Simulation summary

According to DFT-LDA, HfNbSnS6 [R3] has a V/N of 21 Å3/atom.

At the MACE-MPA-0 (machine-learned potential) level, Sc₂CoIn [P4/mmm] shows a V/N of 19 Å3/atom.

At the PET-MAD-S 1.6 (machine-learned potential) level, Ru3Pt2NiAl2 [P4/mmm] shows a V/N of 13 Å3/atom.

At the DFT (PBEsol) level, BiInF₆ [P-3] shows a V/N of 17 Å3/atom.

According to SOGGA, Mg₃Pd₄Ga₂ [P-3m1] (+1.2% (0001) biaxial strain) has a V/N of 15 Å3/atom.

At the PET-MAD-S 1.6 (machine-learned potential) level, Hf₂CSe [P6₃/mmc] shows a V/N of 16 Å3/atom.

According to r2SCAN meta-GGA, TiVNiSi₃ [Amm2] has a V/N of 13 Å3/atom.

According to DFT (PBEsol), NiRhCu₃ [Imm2] has a V/N of 12 Å3/atom.

Measurements on NaHF2 (R-3m) find a volume of 11.98 Å³/atom (diffraction). At the SevenNet-0 (machine-learned potential) level, sodium hydrogen fluoride (NaHF₂) [R-3m] shows a V/N of 12 Å3/atom.

Experimentally, unstrained TaS2 (P63/mmc) has a volume of 19.18 Å³/atom (diffraction). According to r2SCAN+rVV10, 2H-TaS2 [P63/mmc] (+2.4% uniaxial strain along [1-100]) has a V/N of 20 Å3/atom.

According to DFT (PBEsol), Zr4FeN2 [Cmcm] (no spin) has a V/N of 15 Å3/atom.

According to PET-MAD-S 1.6 (machine-learned potential), Pt3HgIn2 [P4/mmm] has a V/N of 18 Å3/atom.